Simulation summary

[r2SCAN meta-GGA] CrTaO4 (I41md): volume = 10.9 Å³/atom
[DFT (PBEsol)] Ba3Ca3Hg4 (Amm2, #38): density of states within about 0.4 eV of the Fermi level = 0.970 states/eV per atom
[r2SCAN meta-GGA] L10 PdNi(110), 9.4-Å-thick slab (remark: doubtful: it includes the strain energy of another functional's geometry): surface energy = 1.92 J/m2
[DFT (PBE)] Ti3MoSi3Ge (Pmm2), Ga substituting for Si (site 3 of 3), under -2.4% of biaxial strain in the (001) plane (on the ordered crystal's own axes), 8.33% Ga: density of states within about 0.4 eV of the Fermi level = 0.639 states/eV per atom
[DFT (PBEsol)] Ta5Si3 (pentatantalum trisilicide) (Fmmm, #69), Ge(Si) (10-fold site), site fraction 1/12: substitution energy = 0.47 eV
[DFT (PBE)] Ta3TiC4 (Pm-3m, #221), V(Ti)^{0}, 32-atom simulation cell, with respect to the elemental phases: formation energy = 4.92 eV
[RPBE] CdO (cadmium(II) oxide) (F-43m, #216): volume = 17.3 Å³/atom [experiment: CdO (Fm-3m): volume 12.94 Å³/atom (diffraction)]
[PET-OMAD-S (machine-learned potential)] beta-gallia(100) (C2/m, #12), 6.1-Å-thick slab: surface energy = 0.52 J/m2